Calculated properties

Formula & observed & Theory & Mean electronic relative permittivity & Long-wavelength refractive index (mean over directions) & Birefringence (extraordinary less ordinary index) \\
\hline
rhombohedral lanthanum aluminate & electronic permittivity = 4.51 (perovskite, single crystal, FTIR reflectivity with factorized TO-LO fit), refractive index = 2 (single crystal, at 611 nm) & DFT (r2SCAN) & 4.398 & 2.097 & -0.012 \\